Simulation summary

Task: estimate the r2SCAN+SOC result for a Ca(Ag) center in LaAgOSe (space group No. 129) (site fraction 1/8).
Answer: substitution energy E_sub -1.2 eV

Q: What does DFT-HSE06 give for CaYS2 (space group No. 166)?
A: The near-Fermi-level density of states (DOS, window half-width ≈ 0.4 eV) is 0.290 states/eV per atom.

Task: estimate the DFT-r2SCAN result for a neutral Sb-on-In antisite in MnAu7In2Sb2 (space group I4/mmm) (24-atom cell) (remark: not the ground state).
Answer: near-Fermi-level density of states (DOS, window half-width ≈ 0.4 eV) 0.381 states/eV per atom, spin polarization around the Fermi energy -8.05 %, total spin moment m_s of the cell 9.267 μ_B and highest spin moment of any atom 4.473 μ_B

Q: What does LDA+U give for Ba2CrNbO6 (space group Fm-3m) (remark: not the ground state)?
A: The highest spin moment of any atom is 2.795 μ_B.

Task: estimate the DFT-PBEsol result for Zn substituting for Tl in Tl2Fe3S4 (space group Ibam) (12.5% Zn).
Answer: a 5.060 Å, length of lattice vector b 10.24 Å, lattice constant c 12.78 Å, avg. dopant–NN distance (18 neighbors) 3.444 Å and relative change in volume per atom 0.182 %

Q: What does optPBE-vdW give for the (110) ScAg8Zn2 surface (space group No. 12) (film thickness 4.0 Å)?
A: The workfunction is 4.5 eV.

Task: estimate the DFT-PBEsol result for the (001) surface of Sc2GeTe4 (space group P-1) (19.2 Å film).
Answer: conduction band minimum below the vacuum level 4.7 eV

Q: What does DFT-PBEsol give for a C(i)^{0} center in CaPtSn (space group No. 157) (periodic cell with 27 atoms)?
A: The near-Fermi-level density of states (DOS, window half-width ≈ 0.4 eV) is 0.472 states/eV per atom.

Measurements on Na4OBr2 (I4/mmm) find a volume of 21.77 Å³/atom (diffraction).
Task: estimate the DFT-PBEsol result for Na4OBr2 (space group No. 139).
Answer: mean atomic volume 21 Å^3/atom

Q: What does DFT-r2SCAN give for Ag substituting for Ni (site 2 of 6) in Fe3Co2PtNi6 (space group P3m1) (16.7% Ag)?
A: The near-Fermi-level density of states (DOS, window half-width ≈ 0.4 eV) is 0.994 states/eV per atom, the spin polarization around the Fermi energy is -71.55 %, the total spin moment m_s of the cell is 16.37 μ_B and the highest spin moment of any atom is 3.054 μ_B.

Task: estimate the DFT-r2SCAN result for the (001) RuNbO4 surface (space group No. 113) (film thickness 11.5 Å).
Answer: computed band gap 0.0 eV

Task: estimate the TM result for a neutral Al vacancy (site 3 of 3) in Ga3Al3P4As2 (space group P3m1) (48-atom cell, from the pure elements) (remark: doubtful: it includes the strain energy of another functional's geometry).
Answer: defect formation enthalpy ΔH_f 3.7 eV

Q: What does vdW-DF2 give for Hf2ReS3Se2Te (space group No. 8)?
A: The near-Fermi-level density of states (DOS, window half-width ≈ 0.4 eV) is 0.249 states/eV per atom.

Q: What does DFT-PBEsol give for Ag3Al (space group P-6m2)?
A: The mean atomic volume is 16 Å^3/atom.

Task: estimate the DFT-PBEsol result for stannite Cu2HgGeTe4 (space group I-42m).
Answer: bulk modulus K 54 GPa

Task: estimate the DFT-HSE06 result for the (100) Ag7Al surface (space group No. 139) (film thickness 8.1 Å) (remark: doubtful: it includes the strain energy of another functional's geometry).
Answer: surface energy γ 0.9 J/m^2

Task: estimate the DFT-HSE06 result for Ti5Pt3 (space group No. 115).
Answer: near-Fermi-level density of states (DOS, window half-width ≈ 0.4 eV) 0.501 states/eV per atom

Task: estimate the DFT-r2SCAN result for Hg substituting for In (site 3 of 5) in In5N3P2 (space group Cm) (1 in 15).
Answer: a 6.476 Å, length of lattice vector b 3.739 Å, lattice constant c 15.95 Å, avg. dopant–NN distance (4 neighbors) 2.474 Å and relative change in volume per atom -0.733 %

Q: What does DFT-HSE06 give for the (110) CoPd4Al5 surface (space group No. 123) (film thickness 6.3 Å) (remark: doubtful: it includes the strain energy of another functional's geometry)?
A: The surface energy γ is 1.5 J/m^2.

Q: What does DFT-HSE06 give for the (010) Zr2N2O surface (space group No. 12) (film thickness 8.5 Å)?
A: The average nearest-neighbor distance ⟨d_NN⟩ is 2.056 Å, the distance between the top and bottom atomic planes of the slab is 6.763 Å and the shortest nearest-neighbor distance is 2.009 Å.

When MnPd (CuAuI type, P4/mmm) is measured, the ordered moment is 4.4 μB (for Mn, 298 K, neutron diffraction).
Task: estimate the DFT-r2SCAN result for B2 MnPd (space group Pm-3m).
Answer: near-Fermi-level density of states (DOS, window half-width ≈ 0.4 eV) 0.472 states/eV per atom and highest spin moment of any atom 4.286 μ_B

Task: estimate the DFT-PBEsol result for a Mn(Ti) center (next to 2 Ge, 2 Mo, 3 Si and 4 Ti) in Ti5Mo5Ge3Si3 (space group No. 8) (site fraction 1/10).
Answer: substitution energy E_sub 1.6 eV

Task: estimate the DFT-r2SCAN result for a thin film exposing the (001) face of NbRh (t ≈ 11 Å, outermost Nb atoms replaced with Zr).
Answer: computed band gap 0.0 eV

Q: What does rev-vdW-DF2 give for Pt substituting for Au in Pd5Au2Cu (space group I4/mmm) (25% Pt) (remark: doubtful: the k-mesh, or the interpolation on it, may be too coarse)?
A: The near-Fermi-level density of states (DOS, window half-width ≈ 0.4 eV) is 1.115 states/eV per atom.

Q: What does DFT-r2SCAN give for the (100) Fe2Pd6Ag surface (space group No. 12) (film thickness 8.1 Å)?
A: The workfunction is 4.5 eV.

Q: What does CHGNet 0.3.0 (machine-learned potential) give for the (100) Ti2TaRu3 surface (space group No. 65) (film thickness 8.7 Å)?
A: The surface energy γ is 1.0 J/m^2.

Task: estimate the DFT-HSE06 result for In substituting for Mg in MgZnS2 (space group P-4m2) (1 in 8).
Answer: computed largest E_g near the Fermi energy 2.691 eV, computed energy of the lowest unoccupied state relative to the highest occupied state 0.321 eV, total spin moment m_s of the cell 1 μ_B and highest spin moment of any atom 0.299 μ_B

Task: estimate the DFT-r2SCAN result for Hf6ZrNbN8 (space group No. 5).
Answer: enthalpy of formation -1.9 eV/atom

Task: estimate the r2SCAN+D3(BJ) result for a S(F) center in AuAgF6 (space group No. 149) (site fraction 1/18).
Answer: total spin moment m_s of the cell 1 μ_B and highest spin moment of any atom 0.684 μ_B

Task: estimate the DFT-HSE06 result for a Sn(Ni) center in D019 Ni3In (site fraction 1/18).
Answer: near-Fermi-level density of states (DOS, window half-width ≈ 0.4 eV) 0.321 states/eV per atom, spin polarization around the Fermi energy -20.12 % and highest spin moment of any atom 0.851 μ_B

Q: What does DFT-r2SCAN give for the (11-20) LaYS2 surface (space group No. 166) (film thickness 3.9 Å)?
A: The workfunction is 2.4 eV.

Q: What does MACE-MPA-0 (machine-learned potential) give for TiNi6Ge6 (space group No. 191) (remark: without LO-TO splitting)?
A: The highest Γ-point phonon frequency is 340 cm-1.